- Ga2Al2N3As (space group Cm, No. 8), uniaxial [001] strain of -1.5%: PBE density of states within about 0.2 eV of the Fermi level 0.054 states/eV per atom, energy relative to the unstrained cell 1.606 meV/atom, uniaxial stress, positive in tension -2.554 GPa
- HgCd3S3Se (space group P3m1, No. 156): PBE formation energy -0.5 eV per atom
- CdAs2O6 (cadmium metaarsenate) (space group P-31m, No. 162), +3% biaxial strain in (0001), no Poisson relaxation: PBEsol lowest optical phonon at the zone centre (negative if imaginary) 111.4 cm⁻¹, mean electronic relative permittivity 4.493, long-wavelength refractive index (mean over directions) 2.120
- SbAs (antimony arsenide) (space group R3m, No. 160): r2SCAN lowest optical phonon at the zone centre (negative if imaginary) 142.0 cm⁻¹
- BP, sheet: HSE06@PBE calculated smallest direct gap 1.374 eV
- LuNbSe6, sheet: PBE density of states within about 0.2 eV of the Fermi level 0.313 states/eV per atom
- Cd4HgS5 (space group Imm2, No. 44): Stillinger-Weber (force field) (remark: without LO-TO splitting) highest zone-center phonon 378 cm⁻¹
- DyPtBi (space group F-43m, No. 216): r2SCAN bulk modulus 76 GPa
- CoSn2 (cobalt distannide) (space group I4/mcm, No. 140), ε_biax = +3% in the (001) plane: PBEsol (remark: without LO-TO splitting) highest zone-center phonon 220 cm⁻¹
- AgCuAl (space group I4mm, No. 107): PBEsol volume 14 Å³ per atom
- ScTiTaO6 (space group P42nm, No. 102): PBE electron effective mass 2.03 electron masses
- BAlN2 (space group P3m1, No. 156): LDA volume 8 Å³ per atom
- BiSbTe3 (space group R3m, No. 160), uniaxial [1-100] strain of +2.25%: PET-OMat-S+D3(BJ) (machine-learned potential) energy relative to the unstrained cell 1.909 meV/atom, uniaxial stress, positive in tension 0.823 GPa
- ilmenite-type cobalt titanate, +3% biaxial strain in (10-10), no Poisson relaxation: MACE-MPA-0 (machine-learned potential) energy relative to the unstrained cell 23.00 meV/atom, mean in-plane stress, positive in tension 10.81 GPa
- 1T-platinum diselenide: LDA bulk modulus 76 GPa
- GeSnO3 (space group Pm-3m, No. 221): vdW-DF-cx calculated band gap 1.7 eV
- Ga2BiAlO6 (space group Cm, No. 8): PBEsol volume 12 Å³ per atom
- AgBiO2 (space group R-3m): PBEsol calculated band gap 0.8 eV
- Zn4Se3Te (space group Pmm2): PBEsol shear modulus (Hill average) 27.40 GPa, Young's modulus (Hill average) 71.46 GPa, Poisson's ratio (Hill average) 0.304, longitudinal speed of sound in a polycrystal 4.215 km/s, transverse speed of sound in a polycrystal 2.237 km/s
- ScAl4BN6 (space group P3m1), on the lattice of YAl4BN6: GLLB-SC electron effective mass 1.74 electron masses
- Rb2Fe2As2O7 (space group Imm2, No. 44): PBE+U volume 20 Å³ per atom
- NiCuIn2 (space group C2/m, No. 12): PBEsol volume 17 Å³ per atom
- InGaN2 (space group P3m1, No. 156), ε = +1.5% along [1-100], all other strain components zero: PBEsol mean distance to the nearest neighbour 2.000 Å, shortest distance from In to its first shell of neighbours 2.112 Å, longest distance from In to its first shell of neighbours 2.179 Å
- WS3 (tungsten trisulfide) (space group Imma, No. 74): GFN1-xTB (tight binding) volume 19 Å³ per atom
- wurtzite cadmium selenide (space group P63mc, No. 186), uniaxial [0001] strain of +3%: MACE-MPA-0 (machine-learned potential) volume 31 Å³ per atom; vs lab value: unstrained CdSe (P63mc): volume 28.05 Å³/atom (diffraction)
- MgAl (space group Fd-3m, No. 227): rSCAN (remark: doubtful) density of states within about 0.2 eV of the Fermi level 0.412 states/eV per atom
- Ga2TeSe (space group P-6m2), at 2 GPa: PBE+D3(BJ) change in volume -5.659 %
- NiAuGe2 (space group Pmn21, No. 31): PBE (remark: doubtful) formation energy 0.0 eV per atom
- ScInN2 (space group R-3m), -1% biaxial strain in the (0001) plane: LAK energy relative to the unstrained cell 4.000 meV/atom, mean in-plane stress, positive in tension -4.593 GPa
- SnGe5Si2 (space group R3m, No. 160), ε_biax = +1.5% in the (0001) plane: PBE lattice constant a 4.154 Å, lattice constant c 40.03 Å, density 4.479 g/cm³, mean distance to the nearest neighbour 2.494 Å, shortest distance from Sn to its first shell of neighbours 2.604 Å, longest distance from Sn to its first shell of neighbours 2.624 Å
- Li4Cd2CS2 (space group P4/mmm, No. 123), at 1.5 gigapascals: PBEsol (remark: doubtful) density of states within about 0.2 eV of the Fermi level 0.218 states/eV per atom
- LuNbC2 (space group R-3m, No. 166): PET-OMat-S (machine-learned potential) lowest optical phonon at the zone centre (negative if imaginary) 122.3 cm⁻¹